Ga2Te5 (I4/m): theory against experiment

Lattice constant c: calculated: GGA-PBE 6.971 Å; HSE06 6.918 Å; GGA-PBEsol 6.811 Å; r²SCAN 6.918 Å | expt.: 6.848 Å (tetragonal)
Density: calculated: HSE06+D3 6.38 g/cm³; HSEsol 6.01 g/cm³; r²SCAN 5.62 g/cm³; GGA-PBE 5.49 g/cm³; r²SCAN+rVV10 5.87 g/cm³; HSE06 5.68 g/cm³; GGA-PBEsol 6.119 g/cm³; r²SCAN+D4 5.8 g/cm³ | expt.: 5.85 g/cm³ (tetragonal)
Lattice constant a: calculated: HSE06 8.106 Å; GGA-PBEsol 7.871 Å; r²SCAN 8.147 Å; GGA-PBE 8.205 Å | expt.: 7.913 Å (X-ray diffraction)